* HfTi3Se8 in I-42m: GFN1-xTB (tight binding) (remark: doubtful; without LO-TO splitting) highest phonon wavenumber at q = 0 (without LO–TO splitting) 198 1/cm
* cubic Cs3AlF6 in Fm-3m, +2% uniaxial strain along [111], other dimensions held: DFT-PBEsol (remark: without LO-TO splitting) highest phonon wavenumber at q = 0 (without LO–TO splitting) 539 1/cm
* ZnO: rigid-ion Morse (force field) (remark: without LO-TO splitting) highest phonon wavenumber at q = 0 (without LO–TO splitting) 658 1/cm [experiment: highest zone-centre phonon = 552 cm⁻¹ (the silent B1 mode, at 10 K, by inelastic neutron scattering, on a single crystal)]
* α-Sn in Fd-3m: DFT-PBEsol (remark: without LO-TO splitting) highest phonon wavenumber at q = 0 (without LO–TO splitting) 183 1/cm [experiment: Sn (alpha-Sn, diamond structure, Fd-3m): highest zone-centre phonon = 197 cm⁻¹ (film, Raman spectroscopy)]
* Ca3AsSb in Pm-3m, -1.2% uniaxial strain along [110]: PET-OMat-S (machine-learned potential) (remark: without LO-TO splitting) highest phonon wavenumber at q = 0 (without LO–TO splitting) 309 1/cm
* CrTiZrN3 in Imm2: SevenNet-0 (machine-learned potential) (remark: without LO-TO splitting) highest phonon wavenumber at q = 0 (without LO–TO splitting) 495 1/cm
* ZrCuSi2 in P4/nmm, -2% biaxial strain in the (001) plane: PET-MAD-S 1.6 (machine-learned potential) (remark: without LO-TO splitting) highest phonon wavenumber at q = 0 (without LO–TO splitting) 379 1/cm
* NaMgF3 in Pm-3m: r2SCAN+D3(BJ)-ATM (remark: without LO-TO splitting) highest phonon wavenumber at q = 0 (without LO–TO splitting) 572 1/cm
* ZnCd2S2Se in P3m1: DFT-PBE (remark: without LO-TO splitting) highest phonon wavenumber at q = 0 (without LO–TO splitting) 303 1/cm
* Cu2InGaO4 in P2/m: DFT-PBEsol (remark: without LO-TO splitting) highest phonon wavenumber at q = 0 (without LO–TO splitting) 679 1/cm
* TiN, +1.5% uniaxial strain along [001]: PET-OMat-S (machine-learned potential) (remark: without LO-TO splitting) highest phonon wavenumber at q = 0 (without LO–TO splitting) 493 1/cm
* double perovskite Cs2AgInBr6 in Fm-3m, at 3 GPa: DFT-PBEsol (remark: without LO-TO splitting) highest phonon wavenumber at q = 0 (without LO–TO splitting) 205 1/cm
* B11 ZrAg in P4/nmm, -1% biaxial strain in the (100) plane: DFT-PBEsol (remark: without LO-TO splitting) highest phonon wavenumber at q = 0 (without LO–TO splitting) 216 1/cm
* stannite Cu2HgGeS4 in I-42m, +1.5% biaxial strain in the (001) plane: DFT-r2SCAN (remark: without LO-TO splitting) highest phonon wavenumber at q = 0 (without LO–TO splitting) 366 1/cm
* HfTa3Si4 in Pmmn: PET-OMAD-S (machine-learned potential) (remark: without LO-TO splitting) highest phonon wavenumber at q = 0 (without LO–TO splitting) 385 1/cm
* WMoS6 in P4/mmm: PET-OMAD-S (machine-learned potential) (remark: without LO-TO splitting) highest phonon wavenumber at q = 0 (without LO–TO splitting) 437 1/cm
* BaBeSe2 in P3m1: PET-OMat-S+D3(BJ) (machine-learned potential) (remark: without LO-TO splitting) highest phonon wavenumber at q = 0 (without LO–TO splitting) 498 1/cm
* In3GaSe3S in P3m1: PET-OMAD-S+D3(BJ) (machine-learned potential) (remark: without LO-TO splitting) highest phonon wavenumber at q = 0 (without LO–TO splitting) 282 1/cm
* CoPtAl2 in P4/mmm: PET-OMat-S (machine-learned potential) (remark: without LO-TO splitting) highest phonon wavenumber at q = 0 (without LO–TO splitting) 405 1/cm
* zinc-blende SiGe: GFN1-xTB (tight binding) (remark: without LO-TO splitting) highest phonon wavenumber at q = 0 (without LO–TO splitting) 333 1/cm [experiment: Si0.5Ge0.5 (diamond-type random alloy, Fd-3m): highest zone-centre phonon = 490 cm⁻¹ (film, 300 K, Raman scattering)]
* PbSnO2, nanosheet, +1% biaxial strain in its plane: DFT-PBE (remark: without LO-TO splitting) highest phonon wavenumber at q = 0 (without LO–TO splitting) 469 1/cm
* Ge5Si in Imm2, +1.5% biaxial strain in the (001) plane: DFT (LDA) (remark: without LO-TO splitting) highest phonon wavenumber at q = 0 (without LO–TO splitting) 386 1/cm
* Rb2PdTe2 in Immm, +3% biaxial strain in the (001) plane: DFT (LDA) (remark: without LO-TO splitting) highest phonon wavenumber at q = 0 (without LO–TO splitting) 193 1/cm
* Mg4CdO5 in I4/mmm: SevenNet-l3i5 (machine-learned potential) (remark: without LO-TO splitting) highest phonon wavenumber at q = 0 (without LO–TO splitting) 614 1/cm